DFT results

According to r2SCAN, MnTiGe (space group Pnma, orthorhombic) has a volume per atom of 15 Å3/atom.
At the HSEsol level, Al16InAg15Se24S8 (space group P1, triclinic) shows a volume per atom of 23 Å3/atom.
According to r2SCAN+rVV10, AlSr2O3I (space group P4/nmm, tetragonal) has a volume per atom of 17 Å3/atom.
At the r2SCAN level, Pt4Co5Mn (space group P-1, triclinic) shows a volume per atom of 13 Å3/atom.
At the r2SCAN level, Ga4Co3Fe (space group Im-3m, cubic) shows a volume per atom of 12 Å3/atom.
According to r2SCAN+rVV10, Bi3Zr2Mg3 (space group P63/mcm, hexagonal) has a volume per atom of 25 Å3/atom.
According to r2SCAN+rVV10, Na2SeS4 (space group P21/c, monoclinic) has a volume per atom of 24 Å3/atom.
According to r2SCAN, Al3W (space group I4/mmm, tetragonal) has a volume per atom of 15 Å3/atom.
At the HSE06+D3 level, Cs6As2Se7 (space group P21) shows a volume per atom of 38 Å3/atom.
According to r2SCAN+U, FeCsGe2O6 (space group I41/a, tetragonal) has a volume per atom of 18 Å3/atom.
According to r2SCAN, AlPtTi (space group Pnma, orthorhombic) (NM calculation) has a volume per atom of 16 Å3/atom.
According to r2SCAN, MgCl2 (magnesium chloride) (space group P42/mnm, tetragonal) has a volume per atom of 22 Å3/atom. In experiments on MgCl2 (P-3m1), the volume is 22.68 Å³/atom (diffraction).
According to PBEsol, SrBa4Ge3 (space group I4/mcm, tetragonal) has a volume per atom of 35 Å3/atom.
At the r2SCAN+rVV10 level, AlPoI (space group P21/c, monoclinic) shows a volume per atom of 37 Å3/atom.
According to r2SCAN, Ni14VSi (space group Pmmm, orthorhombic) has a volume per atom of 11 Å3/atom.
According to r2SCAN, Ga3Mg3LiTe8 (space group P-4, tetragonal) has a volume per atom of 32 Å3/atom.
At the r2SCAN level, Al2CuLiS4 (space group P21, monoclinic) shows a volume per atom of 19 Å3/atom.
At the r2SCAN+rVV10 level, LiYS2 (space group R-3m) shows a volume per atom of 20 Å3/atom.
At the r2SCAN0 level, KZn7Pd7TaF48 (space group P1) shows a volume per atom of 13 Å3/atom.
According to r2SCAN, Rh9Co2Fe (space group P-3m1, trigonal) has a volume per atom of 13 Å3/atom.
According to r2SCAN, ZnBa3O4 (space group Pmc21, orthorhombic) has a volume per atom of 19 Å3/atom.
According to PBEsol, TiB2 (titanium diboride) (space group I41/amd, tetragonal) has a volume per atom of 8 Å3/atom. Experiment gives TiB2 (P6/mmm) a volume of 8.55 Å³/atom (diffraction).
According to r2SCAN, Ru3Th (space group Cmcm, orthorhombic) has a volume per atom of 18 Å3/atom.
At the r2SCAN level, Na3B4C32 (space group P2/m) shows a volume per atom of 12 Å3/atom.